According to r²SCAN+SOC, L12 CoPt3 has a calculated band gap of 0.0 eV.
According to rSCAN, cubic KVBr6 (F-43m) has a calculated band gap of 0.4 eV.
At the DFT (PBEsol) level, hexagonal Zr4AgC2Bi (P-6m2) shows a calculated band gap of 0.0 eV.
At the WC level, orthorhombic LaMn2SiN (Cmcm) shows a calculated band gap of 0.0 eV.
According to HSE06 hybrid DFT, trigonal KAg3CdC6N6 (P312) has a calculated band gap of 4.0 eV.
According to r²SCAN+rVV10, Hf5CoZn4 (P4/mmm) has a calculated band gap of 0.0 eV.
According to SCAN+rVV10, orthorhombic Nb8Pd (Fmmm) has a calculated band gap of 0.0 eV.
At the HSE06 hybrid DFT level, CaZn2S3 (C2/m) shows a calculated band gap of 2.6 eV.
According to HSE06 hybrid DFT, tetragonal BaZrN2 (P4/nmm) (uniaxial [001] strain of -1.5%) has a calculated band gap of 2.1 eV. Measurements on unstrained BaZrN2 (P4/nmm) find a band gap of 1.97 eV (polycrystal, optical absorption edge).
According to DFT (PBEsol), Ti3Sn (Cmcm) (+3.38% shear strain between [100] and [010]) has a calculated band gap of 0.0 eV.
At the DD-RSH-CAM level, monoclinic Li3VO4 (trilithium vanadate) (C2/m) shows a calculated band gap of 3.0 eV. In the lab, Li3VO4 (Pmn21) shows an optical gap of 3.87 eV (single crystal, UV-visible transmission edge).
According to DFT-LDA, orthorhombic Hf3Ta5N8 (Amm2) has a calculated band gap of 0.0 eV.
According to r2SCAN meta-GGA, VWO4 (Pmc21) (on the lattice of TiVO4) has a calculated band gap of 0.0 eV.
According to r²SCANh, rhombohedral CBrAs (R3m) has a calculated band gap of 3.9 eV.
At the HSE06+D3 level, orthorhombic CO2 (carbon dioxide) (Pbcn) (pressure: 1.5 GPa) shows a calculated band gap of 8.4 eV.
According to MS1, orthorhombic PbSiGe2 (Amm2) has a calculated band gap of 0.0 eV.
According to N12, Ni6Ag2Sn4BiSb (P1) has a calculated band gap of 0.0 eV.
According to GW (G₀W₀@r²SCAN), orthorhombic ordered MgTe0.2Se0.8 (Immm) (+2% biaxial (100) strain at constant perpendicular cell length) has a calculated band gap of 1.9 eV.
According to HSE06 hybrid DFT, tetragonal RbGeO (I4/mmm) (pressure: 2 GPa) has a calculated band gap of 0.0 eV.
According to DFT (PBEsol), SrVNiAs2 (I-4m2) has a calculated band gap of 0.0 eV.
At the r2SCAN meta-GGA level, hexagonal ScAuSn (P6_3/mmc) shows a calculated band gap of 0.0 eV.
At the PBEsol+DMFT level, monoclinic Co2Pd3 (C2/m) shows a calculated band gap of 0.0 eV.
At the r²SCAN-L level, orthorhombic ordered Mg0.25Hg0.25Zn0.5Te (Ama2) shows a calculated band gap of 1.0 eV.
According to BEEF-vdW, orthorhombic Li3VSe4 (Imm2) has a calculated band gap of 0.0 eV.
At the BLYP+SOC level, trigonal PtCu2 (P-3m1) shows a calculated band gap of 0.0 eV.
At the HSEsol level, monoclinic InGa5Te3Se3 (Cm) (pressure: 0.5 GPa) shows a calculated band gap of 1.5 eV.
At the optB88-vdW level, SrY2S3 (P-3m1) (P-3m1 order with 33% unlike pairs) shows a calculated band gap of 0.0 eV.
At the HSE06 hybrid DFT level, monoclinic CrAsS2 (C2/m) shows a calculated band gap of 0.0 eV.
At the DFT (PBEsol) level, La2Al (Pnma) (on the lattice of La2Pt) shows a calculated band gap of 0.0 eV.
At the DFT (PBEsol) level, tetragonal Ag3TlGa2S6 (I-4) (constrained to the Ag3TlGa2Se6 lattice) (remark: doubtful: the gap is so narrow that the bands may be crossed or inverted) shows a calculated band gap of 0.1 eV.
At the DFT (PBEsol) level, orthorhombic Rh3Zn (Imm2) (+1.5% (100) biaxial strain) shows a calculated band gap of 0.0 eV.
At the PBEsol+DMFT level, hexagonal FeCoPb (P6_3/mmc) shows a calculated band gap of 0.0 eV.